DFT results

W2MoSi6 in C222; MACE-MPA-0 (machine-learned potential); formation enthalpy: -0.35 eV per atom
In2SeS in R3m, sheet, 1 layer; PET-MAD-S 1.6+D3(BJ) (machine-learned potential); formation enthalpy: -0.65 eV per atom
B2 ScRu in Pm-3m; SevenNet-l3i5 (machine-learned potential); formation enthalpy: -0.53 eV per atom [experimental value: formation enthalpy -89 kJ/mol (powder, direct synthesis calorimetry)]
TaMo2S5Se in Cm, sheet, 1 layer; PBE+D3(BJ); formation enthalpy: -0.90 eV per atom
NbSeSBr2 in P-1; PBE+D3(BJ); formation enthalpy: -0.97 eV per atom
monoclinic Hf3S2Se2Te2 in #12, free-standing 2D crystal, 1L; PBE+D3(BJ); formation enthalpy: -1.17 eV per atom
monoclinic Ca2Si2As3Br3 in #8; PET-OMAD-S (machine-learned potential); formation enthalpy: -0.70 eV per atom
β-quartz GeO2; GGA-PBEsol (remark: doubtful: it includes the strain energy of another functional's geometry); formation enthalpy: -1.55 eV per atom [experimental value: GeO2 (phase not stated): formation enthalpy -580 kJ/mol (298 K)]